{"formula": "zinc-blende CdS", "xc": "r2SCAN+D3(BJ)", "conduction-band effective mass [mₑ]": 0.15, "experiment": "CdS (phase not stated): electron mass 0.21 m_e (weighted average over directions)"}
{"formula": "W₆CoIr", "sg": "No. 200", "xc": "PBE", "ρ [g/cm³]": 18.26, "average nearest-neighbour interatomic distance [angstrom]": 2.548, "lattice parameter along the a axis [angstrom]": 4.976, "avg. distance from W to its 14 NNs [angstrom]": 2.891}
{"formula": "PtPdGeSi (100) surface", "sg": "No. 31", "case": "film 3.6 angstroms in thickness", "xc": "PBE", "remark": "doubtful: it includes the strain energy of another functional's geometry", "surface energy σ [J/m^2]": 0.92}
{"formula": "In₂Al₂S₅O (100) surface", "sg": "No. 5", "case": "film 18.1 angstroms in thickness", "xc": "HSE06@PBE", "EA [eV]": 4.48}
{"formula": "YO", "sg": "Fm-3m", "case": "(001) surface, 14.5 Å film", "xc": "PBE", "density of states within about 0.2 eV of the Fermi energy [states/eV per atom]": 0.373}
{"formula": "baddeleyite TiO₂ (001) surface", "case": "film 10.0 angstroms in thickness", "xc": "PBE", "IP [eV]": 7.63, "experiment": "TiO2 (P42/mnm): ionisation energy 7.36 eV (single crystal, (001) face, photoelectron spectroscopy)"}
{"formula": "LuBiAl₂O₆", "sg": "No. 146", "xc": "LDA", "remark": "doubtful: it includes the strain energy of another functional's geometry", "ΔE_mix vs. R3c BiAlO₃ and R3c LuAlO₃ [meV per atom]": 19.92}
{"formula": "Ta2NbC3", "sg": "P-3m1", "case": "neutral Nb vacancy, 24-atom cell", "xc": "PBE", "density of states within about 0.4 eV of the Fermi energy [states/eV per atom]": 0.280}
{"formula": "NbTi₃O₈", "sg": "No. 65", "case": "In at the Ti position (site 2 of 2), 1 out of 6", "xc": "r2SCAN", "lattice parameter along the a axis [angstrom]": 6.611, "lattice parameter b [angstrom]": 6.641, "cell parameter along the c axis [angstrom]": 6.069, "mean dopant–neighbour distance over the 6 closest atoms [angstrom]": 2.136, "relative change in volume per atom [%]": 2.603}
{"formula": "ordered Sn₀.₇₅Ge₀.₂₅F₂", "sg": "No. 5", "xc": "PET-MAD-S 1.6 (machine-learned potential)", "VRH shear modulus G [GPa]": 6.58, "VRH Young's modulus [GPa]": 17.22, "highest Γ-point phonon frequency of the simulation cell [1/cm]": 494.8, "ΔE_mix vs. P41212 SnF₂ and P41212 GeF₂ [meV per atom]": -1.286, "Voigt-Reuss-Hill Poisson ratio ν_VRH": 0.308, "longitudinal wave velocity of the polycrystalline aggregate [km s⁻¹]": 2.275}
{"formula": "In₃Ga₃SeS₂Te₃", "case": "freestanding sheet", "xc": "PBE", "remark": "doubtful: it includes the strain energy of another functional's geometry", "E_mix (reference: InGaSeTe and InGaSTe sheets of the same type) [meV per atom]": -1.894}
{"formula": "ScAlN2", "sg": "P3m1", "case": "(11-20) surface, 8.4 Å film", "xc": "PBEsol", "remark": "doubtful: it includes the strain energy of another functional's geometry", "surface energy σ [J/m^2]": 1.54}
{"formula": "Cs₂NaAlH₆", "sg": "No. 225", "xc": "PBEsol", "lattice parameter along the a axis [angstrom]": 8.476, "ρ [g/cm³]": 3.511, "average nearest-neighbour interatomic distance [angstrom]": 2.103, "avg. distance from Cs to its 12 NNs [angstrom]": 3.014}
{"formula": "Ni₃Sn (0001) surface", "sg": "No. 194", "case": "film 4.2 angstroms in thickness", "xc": "PBEsol", "average nearest-neighbour interatomic distance [angstrom]": 2.470, "film thickness (nucleus to nucleus) [angstrom]": 2.583, "minimum distance between any two atoms [angstrom]": 2.413}
{"formula": "ordered Ga₀.₂₅Al₀.₇₅Sb", "sg": "No. 160", "xc": "PBEsol", "enthalpy of formation [eV atom⁻¹]": -0.11}
{"formula": "PdTeSe", "sg": "C2/m", "case": "(010) surface, 7.9 Å film", "xc": "RPBE", "density of states within about 0.2 eV of the Fermi energy [states/eV per atom]": 0.534}
{"formula": "ZnSnPAs", "sg": "R3m", "case": "(11-20) surface, 8.3 Å film", "xc": "PBE", "EA [eV]": 4.53}
{"formula": "karrooite (MgTi₂O₅)", "case": "(001) facet, film 15.2 angstroms in thickness", "xc": "LDA", "IP [eV]": 6.42}
{"formula": "CoNiAl2", "sg": "P4/mmm", "case": "(110) surface, 4.1 Å film", "xc": "PET-OMat-S (machine-learned potential)", "surface energy σ [J/m^2]": 1.84}
{"formula": "LiOH", "sg": "No. 129", "case": "Pd at the Li position, -1% (001) epitaxial strain, dopant fraction 1/8", "xc": "SCAN", "cell spin magnetic moment [μ_B]": 1, "largest atomic spin magnetic moment [μ_B]": 0.745}
{"formula": "ZrNb₃ (100) surface", "sg": "No. 65", "case": "film 11.5 angstroms in thickness", "xc": "rev-vdW-DF2", "vacuum work function [eV]": 3.75}
{"formula": "ordered Ge₀.₇₅Si₀.₂₅", "sg": "No. 156", "case": "P at the Si position (site 2 of 2), 12.5% P doping", "xc": "r2SCAN", "remark": "doubtful", "cell spin magnetic moment [μ_B]": 0.213, "largest atomic spin magnetic moment [μ_B]": 0.015}
{"formula": "GaAlAsSb (11-20) surface", "sg": "No. 156", "case": "film 4.2 angstroms in thickness", "xc": "MACE-MPA-0 (machine-learned potential)", "surface energy σ [J/m^2]": 0.42}
{"formula": "HfGe₂SiO₈", "sg": "No. 65", "case": "N at the O position (next to 2 Ge and 1 Hf), 12.5% N doping", "xc": "PBEsol", "lattice parameter along the a axis [angstrom]": 6.281, "lattice parameter b [angstrom]": 6.557, "cell parameter along the c axis [angstrom]": 5.866, "mean dopant–neighbour distance over the 3 closest atoms [angstrom]": 2.011, "relative change in volume per atom [%]": 3.255}